First-principles data

monoclinic KCl<sub>2</sub> [C2/m]
functional: PET-OMat-S (machine-learned potential)
average volume per atom: 33.7 Å³/atom

Sc3Ru2Cu [P4/mmm]
functional: DFT-r2SCAN
average volume per atom: 16.5 Å³/atom

monoclinic Tl<sub>4</sub>Cr<sub>2</sub>F<sub>2</sub>ICl<sub>5</sub> [C2/m]
functional: SevenNet-l3i5 (machine-learned potential)
average volume per atom: 27.4 Å³/atom

β-KBH<sub>4</sub>
functional: DFT-r2SCAN
average volume per atom: 12.0 Å³/atom
measured: volume = 12.01 Å³/atom (diffraction)

tetragonal CaCu<sub>4</sub>Zn<sub>4</sub> [I4/m]
functional: DFT-PBEsol
average volume per atom: 15.9 Å³/atom

β-NaGaO<sub>2</sub>
functional: SevenNet-0 (machine-learned potential)
average volume per atom: 13.7 Å³/atom
measured: volume = 13.12 Å³/atom (diffraction)

monoclinic Ba<sub>3</sub>SrCu<sub>2</sub>As<sub>2</sub>O<sub>2</sub> [Pm]
functional: r2SCAN+rVV10
average volume per atom: 23.4 Å³/atom

Au2Sn [I4/mmm]
functional: SOGGA
average volume per atom: 19.0 Å³/atom

cotunnite-type MnF<sub>2</sub> [Pnma]
functional: DFT-HSE06
remark: not the ground state
average volume per atom: 11.3 Å³/atom
measured: MnF2 (P42/mnm): volume = 13.11 Å³/atom (diffraction)

hexagonal Ca<sub>2</sub>RuGa<sub>3</sub> [P6<sub>3</sub>/mmc]
functional: DFT-PBEsol
average volume per atom: 18.7 Å³/atom

LiMnPt2Sn2 [P-4m2]
functional: DFT-HSE06
average volume per atom: 20.0 Å³/atom

monoclinic Mg<sub>4</sub>SnS<sub>3</sub>Te<sub>2</sub> [Cm]
functional: SevenNet-0 (machine-learned potential)
average volume per atom: 22.6 Å³/atom

La2NiAgZn [P21/m]
functional: PET-OMat-S (machine-learned potential)
average volume per atom: 23.9 Å³/atom

monoclinic SrCa<sub>3</sub>Pd<sub>4</sub>Cu<sub>2</sub>Ge<sub>6</sub> [Cm]
functional: PET-OMat-S (machine-learned potential)
average volume per atom: 20.3 Å³/atom

orthorhombic FeCo<sub>2</sub>B [Pnma]
functional: DFT-PBEsol
average volume per atom: 9.2 Å³/atom

monoclinic ordered RbCl<sub>0.8</sub>I<sub>0.2</sub> [C2/m]
functional: PET-OMat-S (machine-learned potential)
average volume per atom: 40.4 Å³/atom

tetragonal AgLiMnAsTe<sub>4</sub> [I-4]
functional: PET-OMat-S (machine-learned potential)
average volume per atom: 31.6 Å³/atom

tetragonal ordered Pt<sub>3</sub>Al<sub>0.75</sub>Ga<sub>0.25</sub> [P-42m]
functional: DFT-PBEsol
average volume per atom: 14.6 Å³/atom

monoclinic CaMgLa<sub>4</sub>Se<sub>5</sub>S [Pm]
functional: DFT-PBEsol
average volume per atom: 25.4 Å³/atom

monoclinic Zr<sub>2</sub>CoGe [P2<sub>1</sub>/m]
functional: DFT-r2SCAN
average volume per atom: 17.8 Å³/atom

Ti2TaNi [P4/mmm]
functional: DFT-PBEsol
remark: doubtful: it relaxed to a cell whose proportions differ from the given one's by over 8%
average volume per atom: 15.1 Å³/atom

monoclinic Mn<sub>4</sub>PdPtNi<sub>6</sub> [C2/m]
functional: MACE-MPA-0 (machine-learned potential)
average volume per atom: 12.8 Å³/atom

orthorhombic Ni<sub>3</sub>Fe<sub>2</sub>Cu<sub>3</sub> [Cmmm]
functional: PET-OMat-S (machine-learned potential)
average volume per atom: 11.5 Å³/atom

monoclinic Cs<sub>2</sub>CaZn<sub>2</sub>Se<sub>4</sub> [C2/m]
functional: DFT-PBEsol
average volume per atom: 28.6 Å³/atom